DFT results

According to DFT (r2SCAN), monoclinic NaLi3B2F10 (C2/m, #12) has a V/N of 10.6 Å3/atom.
At the DFT (PBEsol) level, CdCu2ZnO4 (P-42m) shows a bulk modulus of 121 GPa.
According to SevenNet-0+D3(BJ) (machine-learned potential), tetragonal CO2 (carbon dioxide) (P4_2/mnm, #136) (pressurized to 6 GPa) has a V/N of 10.5 Å3/atom. When CO2 (Pa-3) at ambient pressure is measured, the volume is 14.82 Å³/atom (150 K, diffraction).
At the rVV10 level, hexagonal NbPtMo2S8 (P-6m2, #187) shows a theoretical density of 5.278 g/cm3, an average nearest-neighbor distance of 2.465 Å, a unit-cell edge length a of 3.306 Å, a length of lattice vector c of 24.47 Å and a mean Nb-site bond distance (CN = 6) of 2.489 Å.
At the hybrid DFT (HSE06) level, SrSnHgO2Br2 (Cm) (on the lattice of SrSnHgO2Cl2) shows a calculated E_gap of 3.07 eV.
At the DFT (LDA) level, monoclinic CsRb3Tl2In2Te4 (Pm, #6) shows a heat of formation of -0.61 eV/atom.
At the DFT (LDA) level, KMg4Bi3 (R-3m) shows a heat of formation of -0.34 eV/atom.
According to hybrid DFT (HSE06), tetragonal Mg2HfZr3In6 (I4mm, #107) (pressurized to 1.5 GPa) has a density of states N(E) averaged over approximately EF ± 0.4 eV of 0.407 states/eV per atom.
At the DFT (r2SCAN) level, trigonal MgZn2S2Te (P3m1, #156) shows a me* of 0.20 mₑ.
At the DFT (PBEsol) level, orthorhombic Mn2SnS4 (Cmmm, #65) shows a density of states N(E) averaged over approximately EF ± 0.2 eV of 0.121 states/eV per atom and a largest local magnetic moment (spin contribution) of 4.102 μ_B.
At the DFT (PBEsol) level, rhombohedral ordered Sr0.5Ca0.5O (R-3m, #166) shows a static refractive index n(0) averaged over directions of 1.973 and a birefringence n∥ − n⊥ relative to the optic axis of 0.002.
At the N12 level, ZrRuTe (F-43m) shows a directional harmonic mean hole mass ⟨1/mh*⟩⁻¹ of 0.725 mₑ, a Voigt–Reuss–Hill shear modulus of 72.42 GPa, a VRH Young's modulus of 188.2 GPa, a single-crystal elastic constant C11 of 256.8 GPa and a single-crystal elastic constant C12 of 106.3 GPa.
According to hybrid DFT (HSE06), rhombohedral CaNiSi2 (R-3m, #166) has a heat of formation of -0.58 eV/atom.
At the r2SCAN+rVV10 level, CdSn2I6 (C2/m) (remark: without LO-TO splitting) shows a highest phonon wavenumber at q = 0 (without LO–TO splitting) of 140 1/cm.
According to DFT (PBEsol), tetragonal Li2CaSiS4 (I-42m, #121) has a wavenumber of the lowest-lying optical phonon at the Brillouin zone centre (negative if imaginary) of 128.6 1/cm, a mean high-frequency relative permittivity of 5.129, a static refractive index n(0) averaged over directions of 2.265 and a birefringence n∥ − n⊥ relative to the optic axis of -0.010.
At the DFT (r2SCAN) level, tetragonal ordered Mg0.5Cd0.5 (P4/mmm, #123) (in the unit cell of PdCd) shows a c-axis resistivity–mean free path product of 7.856 10⁻¹⁶ Ω m².